DFT results

formula & space group & case & functional & remark & result & measured \\
\hline
tantalum gallium carbide Ta$_5$Ga$_2$C$_3$ & R$\bar{3}$m, rhombohedral & (01$\bar{1}$2) slab & r2SCAN meta-GGA & on (01−12), with the saddle 0.34 eV below the gas & r2SCAN activation energy for H$_2$O dissociation from the gas phase 0.00 eV & - \\
barium lead telluride BaPb$_3$Te$_4$ & Cmmm, orthorhombic & neutral vacant tellurium site, Te-rich chemical potentials & r2SCAN+rVV10 & - & E$_f$ 2.53 eV & - \\
Ag2CdAlTe4 & I-42m & no spin & r2SCAN+rVV10 & - & ΔH$_f$ -0.29 eV/atom & - \\
Mo-Ru compound MoRu$_3$ & P6$_3$/mmc, hexagonal & - & DFT (PBEsol) & - & net spin moment 0.00 μ_B/atom & - \\
LaY3Sc4O12 & Pm & - & HSE06 hybrid DFT & - & computed band-gap energy 6.19 eV & - \\
Nb-Pt-Cu compound Nb$_6$PtCu & Pm$\bar{3}$, cubic & - & r2SCAN meta-GGA & - & elongation of the crystal's equilibrium form 1; flatness of the equilibrium crystal shape 1; percentage area of the main crystallographic form in the equilibrium habit 40 %; Wulff-shape surface energy Σγ_hkl A$_{hkl}$/ΣA_hkl 2.437 J/m^2; ΔE$_f$ (5 nm particle) 0.105 eV/atom; sphericity of the equilibrium crystal shape 0.98 & - \\
Zn$_2$GeSe$_4$ & I$\bar{4}$2m, tetragonal & - & HSE06 hybrid DFT & - & net spin moment 0.00 μ_B/atom & - \\
trigonal GeSb$_4$Te$_7$ & - & element: Te, face: (0 0 1) & r2SCAN+D4 & - & surface V_Te formation energy 1.40 eV & - \\
hafnium titanium indium nitride HfTiInN & P$\bar{3}$m1, trigonal & neutral vacant nitrogen site, N-rich chemical potentials & r2SCAN meta-GGA & - & E$_f$ 4.49 eV & - \\
GaTaO4 & C2/m & - & r2SCAN meta-GGA & - & atomic volume 12.4 A^3/atom & - \\
α-PbO & - & - & HSE06 hybrid DFT & - & computed band-gap energy 1.90 eV & band gap 1.8 eV (tetragonal alpha-PbO (litharge), single crystal, reflectivity) \\
NaBa$_4$CuO$_4$(CO$_3$)$_2$ & I$\bar{4}$2m, tetragonal & - & HSE06 hybrid DFT & - & ΔH$_f$ -2.15 eV/atom & - \\
epsilon-VO(PO$_4$) & Cc, monoclinic & - & the study of doping limits (r2SCAN, against HSE06's band edges) & - & n-type dopability limit below the conduction-band minimum (CBM) -1.05 eV; lowest Fermi level attainable by p-type doping, referenced to the VBM 1.84 eV & - \\
Zr3BiTe & P21/m & - & r2SCAN+rVV10 & - & density ρ 8.25 g cm⁻³; energy relative to competing phases 20 meV/atom; cohesive energy 5.28 eV/atom; N(E$_F$) 0.57 per eV per atom & - \\
Zn-Al compound Zn$_5$Al$_7$ & Pmm2, orthorhombic & - & r2SCAN meta-GGA & - & incompressibility 90 GPa & - \\
BaCaPb & Pnma & (010) surface & band alignment in G0W0 (on r2SCAN's bands) & - & IP (G0W0) 3.67 eV; E$_{vac}$ − E$_{CBM}$ (G_0W_0) 2.98 eV & - \\